DFT results

## strontium niobium fluoride (SrNbF₆) (space group Fm3̄m)
PET-OMat-S (machine-learned potential) results
cell volume per atom: 22.0 A^3/atom

## TaW₈ intermetallic (space group I4/mmm)
EAM (force field) results
cell volume per atom: 16.0 A^3/atom

## Rh₄NiMn₅ intermetallic (space group P3m1)
DFT-r2SCAN results
cell volume per atom: 14.2 A^3/atom

## Ti₅W₃CN₃ (space group Imm2), under 2 GPa pressure
DFT-PBEsol results
cell volume per atom: 12.1 A^3/atom

## NbP2 (space group P6/mmm)
DFT (LDA) results
cell volume per atom: 14.1 A^3/atom

## manganese iron gallium sulfide (Mn₂Fe₃GaS₈) (space group R3̄m)
MACE-MPA-0 (machine-learned potential) results
cell volume per atom: 16.9 A^3/atom

## Te (tellurium) (space group P4₁)
MACE-MPA-0+D3(BJ) (machine-learned potential) results
remark: doubtful
cell volume per atom: 32.9 A^3/atom
lab value: Te (P3221): volume = 33.77 Å³/atom (diffraction)

## SrPd₂In intermetallic (space group Pmma), -2% (001) biaxial strain
DFT-PBEsol results
cell volume per atom: 21.5 A^3/atom

## Cu₂HgSiO₄ (space group Pmn2₁)
SevenNet-l3i5 (machine-learned potential) results
cell volume per atom: 12.6 A^3/atom

## Ta₇V intermetallic (space group Pmmm), +0.8% (100) biaxial strain
DFT-r2SCAN results
cell volume per atom: 17.7 A^3/atom

## C₁₈H₁₂N₄ (space group P1̄)
r2SCAN+D3(BJ) results
cell volume per atom: 10.5 A^3/atom
lab value: volume = 11.19 Å³/atom (295 K, diffraction)

## antiperovskite Sr₃SnO
DFT-r2SCAN results
cell volume per atom: 27.4 A^3/atom

## silver zirconium chloride (Ag₂ZrCl₆) (space group R3̄)
HSE06+D3(BJ) results
cell volume per atom: 23.8 A^3/atom

## CoTeBr (space group P3m1)
vdW-DF2 results
cell volume per atom: 26.5 A^3/atom

## K₂InBr₄Cl (space group I4mm)
DFT-HSE06 results
cell volume per atom: 37.2 A^3/atom

## Hg₃Zn₅S₆Se₂ (space group P3m1)
MACE-MPA-0 (machine-learned potential) results
cell volume per atom: 23.4 A^3/atom